Formula, Symmetry, Case, Theory, Remark, Highest zone-center phonon frequency [cm-1], lab value
tetragonal GaSb, P42/mnm, -, r2SCAN, without LO-TO splitting, 234, "GaSb (zinc blende, F-43m): highest zone-centre phonon = 225.6 cm⁻¹ (Raman scattering)"
orthorhombic Pd2LiCd5, Cmmm, -, r2SCAN, without LO-TO splitting, 335, -
monoclinic Cu2Fe2Te3S, C2, -, PBEsol, "not the ground state; doubtful: the cells may differ in a second way, such as a distortion that only some of them made, so their differences needn't come from the stated change; without LO-TO splitting", 428, -
trigonal CsRb3K2As2, P3m1, -, r2SCAN, without LO-TO splitting, 127, -
orthorhombic CsMgAuSe2, Cmme, -, r2SCAN, without LO-TO splitting, 332, -
orthorhombic Ag2GeTe2S, Cmc21, at 1 GPa, r2SCAN, without LO-TO splitting, 322, -
trigonal Fe7Al2, P-3m1, at 9 GPa, PBEsol, without LO-TO splitting, 397, -
BaPtGa3, I4mm, -, PBEsol, without LO-TO splitting, 185, -
C54 TiGe2, Fddd, -, HSE06, without LO-TO splitting, 318, -
rhombohedral Pb2CdSnTe4, R3m, -1% uniaxial strain along [0001], r2SCAN, without LO-TO splitting, 129, -
Au4CuSn, Cmmm, -, PBEsol, without LO-TO splitting, 158, -
hexagonal Zr2WN, P63/mmc, -, PET-OMAD-S (machine-learned potential), without LO-TO splitting, 552, -
Mg3CdTe4, P-43m, -1% uniaxial strain along [111], r2SCAN, without LO-TO splitting, 272, -
tetragonal TaAu3, P4/mmm, -, PBEsol, without LO-TO splitting, 171, -
ZrTiSnS6, P3m1, -1% uniaxial strain along [11-20], rVV10, without LO-TO splitting, 351, -
tetragonal Be2ZnCdSe4, I-4, -, PBEsol, without LO-TO splitting, 515, -